1. Rb2AgCrCl6 (space group Fm-3m), neutral Ag-on-Cr antisite, 40-atom cell: HSE06 hybrid DFT (remark: doubtful: the run may have ended in a false, metastable or unconverged electronic or spin state) calculated widest gap near the Fermi level 1.521 eV, calculated gap between filled and empty levels 0.000 eV, net spin moment of the cell 9 μB
2. tetragonal Ga$_2$SSe$_2$ (space group I4$_1$md, No. 109): DD-RSH-CAM calculated widest gap near the Fermi level 3.468 eV, calculated gap between filled and empty levels 3.468 eV
3. trirutile-type nickel tantalate, bismuth-for-tantalum substitution, substituted fraction x = 1/8: DD-RSH-CAM calculated widest gap near the Fermi level 3.590 eV, calculated gap between filled and empty levels 3.590 eV, net spin moment of the cell 8 μB, largest spin moment on one atom 1.852 μB
4. Ca4LuB3O10 (space group Cm): DD-RSH-CAM calculated widest gap near the Fermi level 8.315 eV, calculated gap between filled and empty levels 8.315 eV
5. monoclinic SrPSe$_3$ (space group P2$_1$/c, No. 14), sulfur-for-selenium substitution (site 2 of 3), substituted fraction x = 1/24: DFT (PBEsol) calculated widest gap near the Fermi level 2.098 eV, calculated gap between filled and empty levels 2.098 eV
6. monoclinic ScLi$_3$B$_2$O$_6$ (space group P2$_1$/c, No. 14): DD-RSH-CAM calculated widest gap near the Fermi level 9.364 eV, calculated gap between filled and empty levels 9.364 eV
7. tetragonal In$_2$CuLiSe$_4$ (space group I$\bar{4}$2m, No. 121): HSE06 hybrid DFT calculated widest gap near the Fermi level 1.334 eV, calculated gap between filled and empty levels 1.334 eV; vs observed: In2CuLiSe4 (alloy, I-42d): band gap 1.5 eV
8. zinc-blende aluminum nitride, palladium-for-aluminum substitution, substituted fraction x = 1/27: r2SCAN+rVV10 calculated widest gap near the Fermi level 1.718 eV, calculated gap between filled and empty levels 0.650 eV; vs observed: undoped AlN (zinc blende, F-43m): band gap 5.34 eV (indirect)
9. MgCd2Hg4Te7 (space group P1), In substituting for Cd (site 2 of 2), 1 in 4: HSE06 hybrid DFT calculated widest gap near the Fermi level 0.540 eV, calculated gap between filled and empty levels 0.000 eV
10. BeAg2SiSe4 (space group I-4), Te substituting for Se, 1 in 16: r2SCAN meta-GGA calculated widest gap near the Fermi level 1.809 eV, calculated gap between filled and empty levels 1.809 eV
11. tetragonal aluminium sulfide (space group I4$_1$md, No. 109), neutral missing sulfur atom (2-fold site), 40-atom host supercell: DFT-LDA calculated widest gap near the Fermi level 2.674 eV, calculated gap between filled and empty levels 2.674 eV; vs observed: undoped Al2S3 (P61): band gap 4.1 eV
12. monoclinic PtRb$_2$C$_4$N$_4$ (space group C2/c, No. 15): HSEsol calculated widest gap near the Fermi level 3.423 eV, calculated gap between filled and empty levels 3.423 eV
13. rhombohedral barium bismuthate, selenium-for-bismuth substitution (site 2 of 2), substituted fraction x = 1/6: HSE06 hybrid DFT calculated widest gap near the Fermi level 1.013 eV, calculated gap between filled and empty levels 0.000 eV
14. Ba2TbSbO6 (space group Fm-3m): HSE06 hybrid DFT (remark: doubtful) calculated widest gap near the Fermi level 4.448 eV
15. wurtzite zinc oxide, tellurium-for-zinc substitution, substituted fraction x = 1/18: HSE06 hybrid DFT calculated widest gap near the Fermi level 1.243 eV, calculated gap between filled and empty levels 1.221 eV; vs observed: undoped ZnO (wurtzite, P63mc): band gap 3.2 eV
16. orthorhombic TiCrAgS$_4$ (space group I2$_1$2$_1$2$_1$, No. 24): HSE06 hybrid DFT calculated widest gap near the Fermi level 0.602 eV, calculated gap between filled and empty levels 0.602 eV, largest spin moment on one atom 2.917 μB